DFT results

cubic Sc₃InO₆ in No. 206, neutral oxygen monovacancy (V_O) by r²SCAN → net magnetic moment of the vacancy supercell relative to the pristine supercell 0.00 μ_B
triclinic Na₂S₂O₇ (sodium pyrosulphate) in No. 2 by GLLB-SC → theoretical GLLB-SC band gap 9.37 eV
gamma-trisilicon tetranitride in No. 227 by r²SCAN → crystallographic density Dx 4.03 g/cc, E_compound − E_competing phases 167 meV per atom, cohesive energy Ec 5.84 eV/atom; vs experimental value: density 4.03 g/cm³ (γ, spinel); Si3N4 (α, P31c): cohesive energy 3993.2 kJ/mol
WTeS in Cmc21 by HSE06 → theoretical Eg 1.2 eV
NaMoO3F in P21/m by r²SCAN → bulk modulus B 51 GPa
RbY7Te20 in P-1 by r2SCAN+rVV10 → crystallographic density Dx 6.19 g/cc, E_compound − E_competing phases 12 meV per atom, cohesive energy Ec 4.06 eV/atom
monoclinic MgMn₃Au₂Te₁₂ in No. 4 by r²SCAN (remark: the magnetic order is undecided) → largest atomic magnetic moment 4.35 μ_B, μ_0M_s 0.00 T, abs((N_↑ − N_↓)/(N_↑ + N_↓)) at EF 0.00 %, energy gain of the FM state over the most stable alternative spin configuration -24 meV per magnetic atom
Li4Sr3Si2N6 in C2/m by PBEsol ΔSCF, scaled to measurement → estimated lowest 4f→5d absorption energy of Ce³⁺ 2.35 eV
rhombohedral V₂W₃O₁₄ in No. 166 by r2SCAN+rVV10 → G-modulus 48 GPa, elastic modulus (E) 114 GPa
rhombohedral CsAsS in No. 148 by r2SCAN+rVV10 → crystallographic density Dx 3.71 g/cc, E_compound − E_competing phases 44 meV per atom, cohesive energy Ec 3.16 eV/atom
hexagonal Er₆RuPd₂ in No. 189 by r²SCAN (remark: 4f levels left out) → theoretical Eg 0.0 eV
rock-salt baria, NM calculation by r2SCAN+rVV10 → formation energy per atom -2.8 eV/atom; vs experimental value: BaO (NaCl type, Fm-3m): formation enthalpy -553.5 kJ/mol (298 K)